First-principles data

ordered Sn$_{0.5}$Ge$_{0.5}$O$_{2}$ in P2$_{1}$/c, +1.6% biaxial strain in the (001) plane by PET-MAD-S 1.6 (machine-learned potential) => lowest optical-branch frequency at the BZ center (negative for an imaginary mode) 83.24 cm⁻¹
Ga$_{4}$Al$_{3}$NAs$_{6}$ in R3m, at 1.5 GPa by GFN1-xTB (tight binding) => V/N 20.9 A^3/atom
MnFe in P4/mmm by r2SCAN (remark: doubtful: the run may have ended in a false, metastable or unconverged electronic or spin state) => density of electronic states g(E) within roughly 0.2 eV on either side of the Fermi level 1.404 states/eV per atom, average Fermi velocity 3.291 10⁵ m/s
Ir$_{5}$CoSi$_{2}$Ge in Pm by PBEsol => V/N 13.6 A^3/atom
ordered GeS$_{0.25}$Se$_{0.25}$Te$_{0.5}$ in Pm by r2SCAN => calculated E$_{g}$ 0.45 eV
ErCoSn in Pnma by PBE => lattice constant a 7.188 Å, cell length b 4.568 Å, lattice parameter c 7.305 Å; vs measured: a = 7.102, b = 4.496, c = 7.446 Å (diffraction, on the paper's own axes)
wurtzite CdSe in P6$_{3}$mc by PBEsol => bulk elastic modulus 52 GPa; vs measured: bulk modulus = 53 GPa
Si$_{2}$CGe in R3m, -3% uniaxial strain along [0001] by GFN1-xTB (tight binding) => V/N 16.4 A^3/atom
ordered InP$_{0.5}$Sb$_{0.5}$ in P$\bar{4}$m2 by SevenNet-l3i5 (machine-learned potential) => lowest optical-branch frequency at the BZ center (negative for an imaginary mode) 56.01 cm⁻¹
ordered Al$_{0.75}$In$_{0.25}$ in Pm$\bar{3}$m, -1.5% biaxial strain in the (111) plane by LDA => V/N 17.8 A^3/atom
VOsC$_{2}$ in Pnma by PBE => net magnetization 0.00 μB/atom
Au$_{2}$AgSn in Amm2, +4.5% uniaxial strain along [001], other dimensions held by MACE-MPA-0 (machine-learned potential) => strain-induced change in total energy 9.863 meV per atom, longitudinal stress in uniaxial tension (+) or compression (−) 3.239 GPa